DFT results

Q: What does r2SCAN+rVV10 give for monoclinic ZrO2 (P21/c, No. 14)?
A: The ΔE vs. fluorite phase is -45.64 meV atom⁻¹.

Q: What does GGA-PBEsol give for Al1 Ga2 N3 (R3, No. 146)?
A: The unit cell dimension a is 5.468 angstrom, the length of lattice vector c is 15.38 angstrom, the ρ is 5.215 g cm⁻³ and the mean nearest-neighbour distance is 1.915 angstrom.

Experiment gives In1 S1 (orthorhombic, Pnnm) a density of 5.2 g/cm³ (298 K).
Task: estimate the PBE+D3(BJ) result for In1 S1 (P-6m2, No. 187).
Answer: ρ 4.651 g cm⁻³, mean nearest-neighbour distance 2.534 angstrom, unit cell dimension a 3.882 angstrom, length of lattice vector c 16.07 angstrom and average distance from the S site to its 3 nearest neighbors 2.534 angstrom

In experiments on K2Te (Fm-3m) at ambient pressure, the volume is 45.15 Å³/atom (diffraction).
Task: estimate the CHGNet 0.3.0 (machine-learned potential) result for K2Te (Fm-3m) (at 1 GPa).
Answer: atomic volume 44 A^3/atom